Compound & Space group & System & Functional & Remark & Result & measured \\
\hline
triclinic CaAlGa$_{3}$O$_{7}$ & P1, No. 1 & +2% uniaxial strain along [010], other dimensions held & CHGNet 0.3.0 (machine-learned potential) & - & lowest q = 0 optical phonon frequency ν$_{opt}$ (minus sign if imaginary) 77.96 1/cm & - \\
rhombohedral Mg$_{4}$Rh$_{3}$Ni & R$\bar{3}$m, No. 166 & - & PET-OMat-S (machine-learned potential) & without LO-TO splitting & top zone-centre optical mode 313 1/cm & - \\
SnBeSeTe & P63mc & - & r2SCAN+rVV10+SOC & doubtful: it includes the strain energy of another functional's geometry & formation enthalpy -0.4 eV/atom & - \\
hexagonal BaCu$_{2}$ & P6/mmm, No. 191 & - & PET-OMat-S (machine-learned potential) & - & incompressibility 42 GPa & - \\
ZrTi3F8 & R3m & - & PET-MAD-S 1.6+D3(BJ) (machine-learned potential) & - & incompressibility 50 GPa & - \\
rhombohedral HfNbC$_{2}$ & R$\bar{3}$m, No. 166 & +3% biaxial strain in the (11-20) plane & PBEsol & - & average v$_{F}$ 6.105 10⁵ m/s; Drude ħω_p (rms average over x, y and z) 5.632 eV; direction-averaged ρλ 10.42 10⁻¹⁶ Ω m²; strain energy 37.68 meV per atom; average in-plane stress (tensile positive) 16.68 GPa & - \\
rhombohedral Cu$_{2}$SnBr$_{6}$ & R$\bar{3}$, No. 148 & at 4 GPa & HSE06+D3 & - & calculated minimum direct energy gap 1.832 eV & - \\
trigonal Fe$_{9}$Al$_{2}$Zn & P$\bar{3}$m1, No. 164 & - & r2SCAN+rVV10 & - & formation enthalpy -0.1 eV/atom & - \\
tetragonal PtNi$_{3}$Si$_{2}$ & P4mm, No. 99 & - & MS2 & - & calculated bandgap energy 0.0 eV & - \\
monoclinic SnWO$_{5}$ & Cm, No. 8 & - & PBEsol & - & average volume per atom 14 Å³/atom & - \\
monoclinic ordered Cs$_{0.25}$Rb$_{0.25}$K$_{0.5}$CdAs & C2/m, No. 12 & - & HSE12 & - & calculated bandgap energy 0.6 eV & - \\
trigonal ordered Cd$_{2}$SnSe$_{0.5}$Te$_{2.5}$ & P3m1, No. 156 & - & r²SCAN & - & average volume per atom 29 Å³/atom & - \\
CdHgZn2Se4 & P-42m & - & GW (G0W0@PBEsol) & - & calculated minimum direct energy gap 0.969 eV & - \\
MgAgAs-type LuNiSb & - & - & HSE06 & - & calculated bandgap energy 0.4 eV & - \\
rhombohedral Sc$_{2}$YAl$_{2}$N$_{5}$ & R3m, No. 160 & +3% biaxial strain in the (0001) plane & HSE06 & - & calculated bandgap energy 1.3 eV & - \\
monoclinic Sr$_{2}$O$_{5}$I & C2, No. 5 & - & r²SCAN & without LO-TO splitting & top zone-centre optical mode 688 1/cm & - \\
rhombohedral In$_{5}$N$_{2}$PAs$_{2}$ & R3m, No. 160 & - & HISS & - & average DOS within approximately ±0.2 eV of the Fermi level 0.054 states/eV per atom & - \\
rhombohedral Ga$_{2}$AlB$_{2}$Sb$_{5}$ & R3m, No. 160 & - & LAK & - & average volume per atom 26 Å³/atom & - \\
hexagonal Ti$_{4}$Cd$_{3}$ & P6/mmm, No. 191 & - & PBEsol & - & average DOS within approximately ±0.2 eV of the Fermi level 1.237 states/eV per atom; spin polarization near the Fermi level -9.85 %; Hill-averaged shear modulus G$_{H}$ 50.00 GPa; isotropic Young's modulus in the Voigt–Reuss–Hill (VRH) scheme 129.9 GPa; C$_{11}$ 183.1 GPa; C$_{12}$ 69.58 GPa & - \\
Ag2AuSn2 & P3m1 & - & r²SCAN & - & average DOS within approximately ±0.2 eV of the Fermi level 0.341 states/eV per atom; Drude ħω_p (rms average over x, y and z) 6.196 eV; bare in-plane plasma frequency ω$_{p}$,ab 6.744 eV; ω$_{p}$ ∥ c 4.918 eV; direction-averaged ρλ 13.85 10⁻¹⁶ Ω m²; ρ$_{0λ}$ within the basal plane 12.01 10⁻¹⁶ Ω m² & - \\
α-Sr$_{2}$VO$_{4}$ & - & +0.8% biaxial strain in the (100) plane & PBEsol & - & calculated bandgap energy 0.0 eV & Sr2VO4 (I4/mmm): band gap = 0.2 eV (film, optical conductivity) \\
L10 NiFe & P4/mmm, No. 123 & +1% biaxial strain in the (110) plane & LAK & - & net magnetic moment μ 1.8 μB/atom & unstrained NiFe (alloy, Fm-3m): saturation moment per atom = 1.64 μB (magnetic induction) \\
trigonal KLaSnF$_{6}$ & P3, No. 143 & - & HSE06 & - & average volume per atom 16 Å³/atom & - \\
hexagonal ordered Ta$_{0.5}$Nb$_{0.5}$N & P$\bar{6}$, No. 174 & - & r2SCAN+SOC & - & average DOS within approximately ±0.4 eV of the Fermi level 0.147 states/eV per atom & - \\
hexagonal CuZn$_{2}$Ga & P6$_{3}$/mmc, No. 194 & - & PBEsol & - & average volume per atom 14 Å³/atom & - \\
TaMn4Os & F-43m & - & PBEsol & - & incompressibility 319 GPa & - \\
MgPtSn & F-43m & - & HSE06 & - & calculated bandgap energy 0.0 eV & - \\
rhombohedral Sc$_{2}$S$_{3}$ & R$\bar{3}$c, No. 167 & - & PBEsol & - & C$_{33}$ 131.2 GPa; C$_{44}$ 43.12 GPa; polycrystalline Poisson's ratio ν (Hill average) 0.328; v$_{L}$ (polycrystal) 6.651 km s⁻¹; S-wave velocity of the polycrystalline material 3.366 km s⁻¹; Debye temperature (elastic) 409.8 K & - \\
orthorhombic MgSnPAs & I2$_{1}$2$_{1}$2$_{1}$, No. 24 & - & GLLB-SC & - & calculated minimum direct energy gap 1.959 eV & - \\
rhombohedral ordered NaCl$_{0.5}$Br$_{0.5}$ & R$\bar{3}$m, No. 166 & - & r²SCAN & - & calculated bandgap energy 5.1 eV & - \\
CsCl-type RhIn & - & -3% biaxial strain in the (001) plane & WC & - & average DOS within approximately ±0.2 eV of the Fermi level 0.326 states/eV per atom; average v$_{F}$ 6.919 10⁵ m/s & - \\
tetragonal Zr$_{2}$Pd$_{2}$AlSb & I$\bar{4}$2d, No. 122 & - & PBEsol & doubtful & CBM effective mass 0.58 mₑ & - \\